{"formula": "PbInPd", "sg": "Ima2, orthorhombic", "xc": "LAK", "atomic volume [Å³/atom]": 24.0}
{"formula": "TaHf3S2TeSe5", "sg": "Pm, monoclinic", "xc": "rVV10", "atomic volume [Å³/atom]": 25.1}
{"formula": "SnNi2La2", "sg": "P4/mbm, tetragonal", "xc": "PET-OMat-S (machine-learned potential)", "atomic volume [Å³/atom]": 22.5}
{"formula": "In4AuAg3Nb4", "sg": "Imm2, orthorhombic", "xc": "GGA-PBEsol", "atomic volume [Å³/atom]": 18.4}
{"formula": "NiZrGe half-Heusler", "xc": "PBE0", "atomic volume [Å³/atom]": 16.6}
{"formula": "Hf2Te", "sg": "C2/m, monoclinic", "xc": "r²SCAN", "atomic volume [Å³/atom]": 24.1}
{"formula": "Pb2MnZr6", "sg": "P-62m, hexagonal", "xc": "DFT-LDA", "atomic volume [Å³/atom]": 20.9}
{"formula": "ordered Hg0.5Zn0.5S0.75Se0.25", "sg": "Cm, monoclinic", "xc": "r²SCAN", "atomic volume [Å³/atom]": 23.4}
{"formula": "Al3TaTi2", "sg": "Cmmm, orthorhombic", "xc": "GGA-PBEsol", "atomic volume [Å³/atom]": 15.9}
{"formula": "ordered Rb0.5K0.5CO", "sg": "Cmcm, orthorhombic", "xc": "GGA-PBEsol", "atomic volume [Å³/atom]": 17.0}
{"formula": "Mg2Zn8Se2Te5S3", "sg": "Pm", "xc": "SevenNet-l3i5 (machine-learned potential)", "atomic volume [Å³/atom]": 26.1}
{"formula": "CdS", "sg": "P42/mnm, tetragonal", "xc": "r²SCAN", "atomic volume [Å³/atom]": 26.7, "measured": "CdS (F-43m): volume = 24.81 Å³/atom (diffraction)"}